Simulation summary

According to r²SCAN, the Ba-Au-In-Al compound BaAuIn2Al (space group I4mm, tetragonal) has a reflectance at 450 nm of 53 %, a reflectance at 550 nm of 54 %, a reflectance at 633 nm of 60 % and a reflectance at 650 nm of 60 %.

According to r2SCAN+U, KNi3P3O11 (space group P21/c, monoclinic) has a calculated minimum direct band gap of 4.15 eV.

At the r2SCAN+rVV10 level, Cs4NpCl7 (space group C2/m) shows a hull distance of 68 meV/atom, an energy of cohesion of 3.80 eV atom⁻¹, a mass density of 3.69 g/cc and a ΔHf (incl. SOC) of -2.344 eV atom⁻¹.

At the r²SCAN level, PuWB3 (space group P21/m) shows a Pu 6d PDOS per atom integrated over occupied states of 2.4, a Pu 6d-band center vs. EF (occupied states) of -3.78 eV, a Pu 5f PDOS per atom integrated over occupied states of 5.3, a Pu 5f-band center vs. EF (occupied states) of -1.15 eV, a W 5d PDOS per atom integrated over occupied states of 4.7 and a W 5d-band center vs. EF (occupied states) of -3.61 eV.

At the r2SCAN+U level, Rb2FeSbF6 (space group I4/mmm) shows an electron DOS mass mde of 13 mₑ, an effective DOS Nc (T = 300 K) of 1.2e+21 per cm³, an E(next same-spin CB) − E(lowest CB) of 1.16 eV, an effective mass (holes) of 4.5 mₑ, a hole density-of-states effective mass of 5.9 mₑ and a valence band effective density of states Nv at room temperature of 3.6e+20 per cm³.

At the r2SCAN+SOC level, K2SrGeO4 (space group I-4) shows a VB spin splitting of 11 meV and a spin-orbit-induced spin splitting in the conduction band of 0.00 meV.

At the r2SCAN+rVV10 level, MnBiSe2Br (space group Pnma, orthorhombic) shows a modulus of the manganese nuclear quadrupole coupling e²Qq/h of 19.4 MHz, a maximum manganese nuclear quadrupole resonance (NQR) frequency of 5.63 MHz, a Br-site Vzz of -13.6 ×10²¹ V/m², a (Vxx − Vyy)/Vzz at the Br site of 0.36, a modulus of the bromine nuclear quadrupole coupling e²Qq/h of 101 MHz and a maximum bromine nuclear quadrupole resonance (NQR) frequency of 51.8 MHz.

At the r²SCAN level, the La-Au-In compound LaAuIn6 (space group P4/mmm, tetragonal) shows a worst-axis resistivity scaling figure of merit ρ0 × λ of 37.3 ×10⁻¹⁶ Ω m².

At the r2SCAN+rVV10 level, the indium selenide In3Se (space group Cmmm, orthorhombic) shows a Se-site Vzz of -11.3 ×10²¹ V/m² and a (Vxx − Vyy)/Vzz at the Se site of 0.66.

At the r²SCAN level, the Ag-Au-Ga compound Ag6AuGa (space group P4/mmm, tetragonal) shows a free-carrier plasma frequency of 6.89 eV, an RMS Fermi velocity of 11.4 ×10⁵ m/s, a ρλ of 12.1 ×10⁻¹⁶ Ω m², a lowest Drude plasma frequency of 6.63 eV, a Drude plasma energy (maximum over directions) of 7.39 eV and a ρλ along the most favorable axis of 10.8 ×10⁻¹⁶ Ω m².

According to r²SCAN, the Zr-Pt-Ga compound Zr5PtGa2 (space group I4/mcm, tetragonal) has a V/N of 20.1 A^3/atom.

Measurements on BaSnO3 (Pm-3m) find a density of 7.23 g/cm³ (cubic, calculated from lattice constant). According to r²SCAN, cubic barium tin oxide (space group Pm-3m, cubic) has a hull distance of 0.0 meV/atom, an energy of cohesion of 5.23 eV atom⁻¹, a mass density of 7.16 g/cc and a ΔHf (incl. SOC) of -2.458 eV atom⁻¹.

At the r²SCAN level, the Pr-Pt-Sn compound PrPtSn (space group Pnma, orthorhombic) shows an average Bader charge of Pr of 1.58 e, an average Bader charge of Pt of -1.60 e and an average Bader charge of Sn of 0.02 e.

At the r²SCAN level, the mercury cadmium fluoride HgCd4F10 (space group R-3m, rhombohedral) shows a calculated minimum direct band gap with spin-orbit coupling of 2.34 eV.

In the lab, C8H11Br3Ti (P-1) shows a volume of 12.73 Å³/atom (150 K, diffraction). At the r2SCAN+rVV10 level, C8H11Br3Ti (space group P-1) shows a V/N of 12.3 A^3/atom.

At the r2SCAN shifted to the HSE06 gap level, K3NpP2O8 (space group P21/m, monoclinic) shows a RI (long-wavelength limit) of 1.65, a high-frequency dielectric constant ε∞ of 2.72, a RI at 589 nm of 1.66, a Δn (long-wavelength limit) of 0.014, a birefringence (λ = 589 nm) of 0.017 and a νd of 63.

According to HSE, InBr2F (space group C2/m, monoclinic) has a calculated electronic band gap of 3.90 eV.

At the r²SCAN level, the Sc-Ru-Rh-Ga compound Sc3Ru2RhGa3 (space group P-62m, hexagonal) shows an average Bader charge of Sc of 1.54 e, an average Bader charge of Ru of -1.55 e, an average Bader charge of Rh of -1.20 e and an average Bader charge of Ga of -0.11 e.

According to r²SCAN, the Th-Pt-In compound ThPtIn (space group P-62m, hexagonal) has a Th 6d partial density of states at the Fermi level per eV per Th atom of 0.57, a Th 5f partial density of states at the Fermi level per eV per Th atom of 0.15, a Pt 5d partial density of states at the Fermi level per eV per Pt atom of 0.094, an In 5s partial density of states at the Fermi level per eV per In atom of 0.015 and an In 5p partial density of states at the Fermi level per eV per In atom of 0.25.

At the r²SCAN level, the Sc-Zn-In compound ScZnIn (space group P63/mmc, hexagonal) shows an average Bader charge of Sc of 1.40 e, an average Bader charge of Zn of -0.57 e and an average Bader charge of In of -0.83 e.

According to r2SCAN+rVV10, the Ba-Sr-Pd compound Ba3SrPd (space group Pmn21, orthorhombic) has a free-carrier plasma frequency of 1.47 eV, an RMS Fermi velocity of 3.06 ×10⁵ m/s, a ρλ of 74.1 ×10⁻¹⁶ Ω m², a lowest Drude plasma frequency of 1.03 eV, a Drude plasma energy (maximum over directions) of 1.84 eV and a ρλ along the most favorable axis of 50.4 ×10⁻¹⁶ Ω m².

According to r²SCAN, Nb8W2Mo (space group C2/m) has a C11 of 276 GPa, a C12 of 163 GPa, a C13 of 180 GPa, a C22 of 251 GPa, a C23 of 188 GPa and a C33 of 242 GPa.

At the r²SCAN level, Zn3TeS2 (space group Cc, monoclinic) shows a ΔE(VB1–VB2) of 0.08 eV.

At the r2SCAN+rVV10 level, PdPTe (space group Pbcn, orthorhombic) shows a V/N of 22.2 A^3/atom.

According to r²SCAN, the Hf-Fe-In compound Hf3Fe2In (space group P4/mmm, tetragonal) has a V/N of 17.9 A^3/atom.

According to r2SCAN+U, CrMgSi2O6 (space group C2/c, monoclinic) has a C44 of 80.7 GPa, a C55 of 71.1 GPa, a C66 of 32.9 GPa, a C15 of 33.6 GPa, a C25 of 13.7 GPa and a C35 of 9.6 GPa.

According to r2SCAN+rVV10, the lanthanum yttrium sulfide La6YS8 (space group Fm-3m, cubic) has a reflectance dip wavelength of 580 nm and a R at the reflectance dip of 9 %.

According to r2SCAN+rVV10, C12H14Cl2N2Sn (space group P21/c) has a Cl-site Vzz of 10.0 ×10²¹ V/m², a (Vxx − Vyy)/Vzz at the Cl site of 0.24, a modulus of the chlorine nuclear quadrupole coupling e²Qq/h of 19.8 MHz and a maximum chlorine nuclear quadrupole resonance (NQR) frequency of 9.99 MHz.

At the r²SCAN level, the rubidium barium niobium oxide Rb2BaNb2O7 (space group C2/m, monoclinic) shows an a-axis hole mass mh,a of 2.6 mₑ and a hole effective mass along [010] of 2.6 mₑ.

At the r²SCAN level, ScZr4P5 (space group I4/mmm) shows a compression modulus of 134 GPa.

At the r²SCAN level, C15H19NO3 (space group P21, monoclinic) shows a r²SCAN energy gap without spin-orbit interaction of 4.33 eV.

According to r2SCAN+U, P2-sodium cobalt oxide (space group P63/mmc, hexagonal) has a shear modulus of 97.4 GPa, a Young's modulus (Y) of 243 GPa, a ν of 0.24, a mass density of 5.06 g/cc, a bulk modulus of elasticity of 156 GPa and a universal anisotropy index A^U of 0.52.